Calculated properties

r2SCAN meta-GGA predicts that V2B5 (P6/mmm) has a volume of 8 Å³ per atom. r2SCAN+rVV10 predicts that Ca2Sc2O5 (Pnma) has a volume of 13 Å³ per atom. Experimentally, Ta2O5 (Pmmm) has a volume of 12.73 Å³/atom (diffraction). r2SCAN meta-GGA gives Ta2O5 (Cm) a volume of 13 Å³ per atom. Experimentally, Sr3SiO (Pnma) has a volume of 25.54 Å³/atom (diffraction). HSE06 hybrid DFT predicts that Sr3SiO (Pnma) (spin-unpolarized) has a volume of 26 Å³ per atom. r2SCAN meta-GGA predicts that Ag2CdGeS4 (Pc) has a volume of 23 Å³ per atom. r2SCAN meta-GGA gives CuBe2BS4 (Pmn21) a volume of 14 Å³ per atom. In the lab, SrGa2Si2O8 (C2/c) shows a volume of 13.97 Å³/atom (diffraction). r2SCAN meta-GGA gives SrGa2Si2O8 feldspar a volume of 14 Å³ per atom. r2SCAN+U gives NaCo7F16 (I422) a volume of 11 Å³ per atom. r2SCAN meta-GGA gives GdHO (Pnma) a volume of 13 Å³ per atom. r2SCAN+rVV10 predicts that ZrGe (Cmcm) has a volume of 19 Å³ per atom. HSE06+D3 gives KMg2BiTe (Pnma) a volume of 32 Å³ per atom. r2SCAN meta-GGA predicts that GdBeAlO4 (Pnma) has a volume of 10 Å³ per atom.